Simulation summary

## CuUAs$_{2}$ (P4/nmm, #129), biaxially strained by +1.5% in the (001) plane
HSE06 hybrid DFT results
net magnetic moment μ: 0.5 μ_B/atom
experiment: unstrained CuUAs2 (P4/nmm): saturation moment per atom 0.3175 μB (single crystal, magnetisation)

## Fe$_{2}$TeS$_{6}$ (P4$_{2}$/mnm, #136), under an applied pressure of 10 GPa
DFT (PBEsol) results
net magnetic moment μ: 0.3 μ_B/atom